DFT results

## Ta3VC4 (Pm-3m)
DFT (LDA) results
electronic density of states near the Fermi level (within about 0.2 eV): 0.452 states/eV per atom

## MgCdGe₂As₄ (P1)
DFT-HSE06 results
calculated lowest direct bandgap: 0.986 eV

## Ca₃SiO (Pnma), +1% isotropic strain within the (010) plane
DFT-HSE06 results
distance from oxygen to the furthest atom in its first coordination sphere: 2.390 Å
out-of-plane strain ε_⊥ for the (010) orientation: -0.446 %

## VMo2PtSe8 (P2/m)
DFT-HSE06 results
remark: doubtful
highest spin moment of any atom: 1.810 μB

## Fe₃RhPt₂ (P3m1)
DFT-PBEsol results
formation energy per atom: 0.1 eV/atom

## Ga₅N₂P₂As (Imm2)
MACE-MPA-0 (machine-learned potential) results
remark: without LO-TO splitting
highest optical phonon frequency at Γ: 412 1/cm

## Mn₃Pt₂Fe₃ (R3̄m), at 3 GPa
DFT-PBEsol results
remark: not the ground state
unit cell dimension a: 4.114 Å
c: 20.36 Å
calculated density: 12.06 g/cm3
mean nearest-neighbour distance: 2.517 Å
shortest Fe–X distance (X in the first shell): 2.517 Å
distance from iron to the furthest atom in its first coordination sphere: 2.568 Å

## Sc₅RhPd₄ (P4/mmm), -2% isotropic strain within the (100) plane
r2SCAN-L results
electronic density of states near the Fermi level (within about 0.2 eV): 0.622 states/eV per atom

## Mo₂Mn₂FeCoGa₂ (P4̄m2)
DFT-PBEsol results
formation energy per atom: -0.1 eV/atom

## ZrTiGe2O8 (I-4), +1.2% biaxial strain in the (001) plane
DFT-r2SCAN results
cell volume per atom: 10 Å^3/atom

## C₅H₅ClIAs (P2₁/m), at 1 GPa
HSE06+D3(BJ) results
calculated lowest direct bandgap: 3.149 eV

## LiTaRuSi (F-43m)
DFT (LDA) results
c44: 141.6 GPa
ν_VRH: 0.293
aggregate compressional wave velocity V_P: 5.862 km/s
polycrystalline shear wave velocity: 3.172 km/s
elastic Debye temperature θ_D: 446.5 K

## TiAsS₄ (P2/m)
BEEF-vdW results
spectral reflectance at 589 nm: 27.48 %
n(589 nm): 2.557
absorption index k at 589 nm: 1.205
n(193 nm): 0.768
absorption index k at 193 nm: 2.303

## AgLaSe₂ (R3̄m)
WC results
m_e*: 0.20 m0

## C3H3N3S3 (P-1), at 2 GPa
CHGNet 0.3.0+D3(BJ) (machine-learned potential) results
remark: doubtful: it relaxed to a cell whose proportions differ from the given one's by over 8%
cell volume per atom: 11 Å^3/atom
expt.: C3H3N3S3 (P-1) at ambient pressure: volume = 13.54 Å³/atom (173 K, diffraction)

## AlB2-type CrB₂
LDA (VWN) results
electronic density of states near the Fermi level (within about 0.2 eV): 0.871 states/eV per atom
average v_F: 2.791 10⁵ m/s
spin polarization near the Fermi level: 42.64 %
highest spin moment of any atom: 0.359 μB
expt.: ordered moment = 0.5 μB (for Cr, in a cycloidal order, by neutron scattering, on a very thin sample)

## C5H7I2N5 (Pnma)
rVV10 results
remark: without LO-TO splitting
highest optical phonon frequency at Γ: 3340 1/cm

## SeO2 (Pmc21), +1% biaxial strain in the (010) plane
GAM results
hole effective mass (harmonic mean over directions): 1.943 m0
median optical transition energy: 6.908 eV

## ZrPt2Se3Te3 (P3m1)
optB88-vdW results
formation energy per atom: -0.5 eV/atom

## Ta7Ge (I4/mmm)
PET-OMat-S (machine-learned potential) results
lowest optical-branch frequency at the BZ center (negative for an imaginary mode): 60.75 1/cm

## W₆CoPtNi₄ (Amm2), -4.5% isotropic strain within the (100) plane
DFT-r2SCAN results
electronic density of states near the Fermi level (within about 0.4 eV): 0.796 states/eV per atom
energy relative to the unstrained structure: 114.4 meV/atom
half-trace of the in-plane stress tensor (compression negative): -30.12 GPa

## AgWP₂S₆ (P2/c)
r2SCAN+rVV10 results
mean distance between the tungsten site and the 6 closest atoms: 2.455 Å

## spinel CoNi₂O₄ (Fd3̄m)
DFT-PBEsol results
remark: doubtful
formation energy per atom: -1.0 eV/atom

## Mo₂SSe₂Te (P3m1), +1% isotropic strain within the (0001) plane
r2SCAN+rVV10 results
out-of-plane strain ε_⊥ for the (0001) orientation: -0.469 %